RbAgPtF6 (P312) by HSE → calculated bandgap energy 4.22 eV
Ta4Nb3 (P6/mmm), -2.4% biaxial strain parallel to (0001) by HSE → lowest zone-center optical phonon frequency (negative if imaginary) 93.68 cm^-1
Pb2CdSnTe4 (P4mm) by GGA-PBEsol → E_form -0.31 eV per atom
SNF (P-421c), at 1 GPa by r²SCAN+rVV10 → calculated smallest direct gap 3.898 eV
TiPtAg (I4mm), lattice fixed to that of TiNiAg by HSE → lowest zone-center optical phonon frequency (negative if imaginary) 164.1 cm^-1
GeSiO4 (Cmmm), -2% biaxial strain parallel to (001) by GGA-PBEsol (remark: without LO-TO splitting) → highest Γ-point phonon frequency 914 cm^-1
ZnHOF (Pmn21) by HSE (remark: doubtful: it includes the strain energy of another functional's geometry) → total energy with respect to the R3m structure 8.28 meV atom⁻¹
TiPb (Cmcm) by HSE → E_form 0.08 eV per atom
Zr2VIn3 (R-3m) by HSE → lowest zone-center optical phonon frequency (negative if imaginary) 33.25 cm^-1
Cs2Rb2TlBr5 (C2) by r²SCAN → E_form -1.88 eV per atom
zinc molybdate (ZnMoO4) (I41/a) by GGA-PBEsol → lowest zone-center optical phonon frequency (negative if imaginary) -76.14 cm^-1, mean electronic dielectric constant ε_∞ 5.588, isotropically averaged refractive index n(λ → ∞) 2.364
V4Cu2CN (P-3m1) by GGA-PBEsol (remark: without LO-TO splitting) → highest Γ-point phonon frequency 744 cm^-1
Al2GeTe (I-42d), sheared by +2.25% between the [100] and [001] axes by optPBE-vdW → E_strained − E_unstrained 1.583 meV atom⁻¹, shearing stress (τ) 0.815 GPa
strontium pyrovanadate (Sr2V2O7) (C2/m) by rev-vdW-DF2 → calculated bandgap energy 3.19 eV [observed: Sr2V2O7 (P-1): band gap 2.97 eV (powder, UV-visible absorption edge)]
GeSi3 (Pmma), -1% uniaxial strain along [100] by CAM-B3LYP → calculated bandgap energy 3.81 eV
TaW2Nb2 (I4/mmm) by BEEF-vdW → mean atomic volume 17.3 A^3/atom
InGaAl2N4 (Amm2) by r²SCAN → distance from indium to the furthest atom in its first coordination sphere 2.115 Å
PbMgSnSe3 (Imm2) by revTPSS → E_form -0.77 eV per atom
HfVI6 (P-31m) by DFT-LDA (remark: not the ground state) → magnetic moment per atom 0.35 μ_B/atom
KAlS2 (I-4m2) by RPA@r²SCAN → E_form -1.59 eV per atom
In3SbS2 (Fmmm) by r²SCAN → calculated bandgap energy 0.00 eV
MgMnPt4Au2N2 (I4/mmm) by OFR2 (remark: not the ground state) → magnetic moment per atom 0.37 μ_B/atom
monoclinic AlNbO4 (C2/m) by r²SCAN → mass per unit volume 4.329 g/cm3, nearest-neighbor distance averaged over all atoms 1.859 Å, a-axis length 12.14 Å, lattice parameter b 3.767 Å, unit-cell parameter c 6.482 Å, β (conventional cell) 107.8 degrees [observed: a = 12.156, b = 3.735, c = 6.489 Å (X-ray powder diffraction, on the paper's own axes)]
Zr2N (R-3m) by TPSS → calculated bandgap energy 0.00 eV